With DFT (r2SCAN), we obtain for trigonal TaNbAl10 (P312) ((0001) in-plane biaxial strain of +1.5%) (remark: doubtful) a density of states N(E) averaged over approximately EF ± 0.4 eV of 0.436 states/eV per atom. With DFT-PBE, we obtain for M'-yttrium tantalate (uniaxial ε_[010] = +1%, ε⊥ = 0) a computed band gap Eg of 4.1 eV. When YTaO4 (P2/c) is measured, the optical gap is 5.1 eV (at an unstated temperature, from absorption and luminescence, on a powder). Calculations on monoclinic Mg3Zn5O8 (Pm) (applied [001]–[010] shear of +2.25%) with PET-OMat-S (machine-learned potential) yield an E_strained − E_unstrained of 0.900 meV atom⁻¹ and a shearing stress (τ) of 1.026 GPa. Calculations on cubic gold dioxide (Fd-3m) with DFT-PBEsol yield a ΔHf of 0.3 eV/atom. With DFT-PBE, we obtain for orthorhombic Fe3Ni3Si2 (Pmmm) ((100) in-plane biaxial strain of +2%) a net spin moment of 0.8 μB/atom. Calculations on TiHfCSi (R3m) with DFT-PBEsol yield a (ρλ)_ab of 12.13 10⁻¹⁶ Ω m² and a c-axis resistivity–mean free path product of 15.43 10⁻¹⁶ Ω m². With DFT (LDA), we obtain for tetragonal ZnSn3O4 (P4mm) a computed minimum vertical band gap of 1.638 eV. With DFT-PBE, we obtain for rhombohedral Cs4BiNbBr12 (R-3m) a hole effective mass mh* harmonically averaged over directions of 2.627 m_e. With PW91, we obtain for trigonal GaAlN2 (P3m1) a computed minimum vertical band gap of 2.733 eV. Calculations on tetragonal Cs2NaSbCl6 (P4/mmm) (ordered, space group P4/mmm, 33% unlike pairs) with HSEsol (remark: doubtful: it includes the strain energy of another functional's geometry) yield a ΔE relative to the Fm-3m configuration of 67.38 meV atom⁻¹. With DFT-PBEsol, we obtain for WZ aluminum arsenide a Debye temperature from elastic constants of 374.9 K. As measured, AlAs (cubic, F-43m) has a Debye temperature of 417 K (300 K). Calculations on tetragonal Mn2Pt3Ni3 (P4mm) (+2% axial strain in the [100] direction) with DFT-PBEsol yield a net spin moment of 1.1 μB/atom.